First-principles data

formula & symmetry & theory & result & lab value \\
\hline
rock-salt VN & Fm-3m & MS2 & lattice constant a 4.150 Å & a = 4.132 Å \\
AuCu3-type YPt3 & - & r²SCAN, corrected for spin-orbit coupling & energy of formation -1.01 eV per atom & formation enthalpy -348 kJ/mol (give or take 0.021, by direct synthesis calorimetry) \\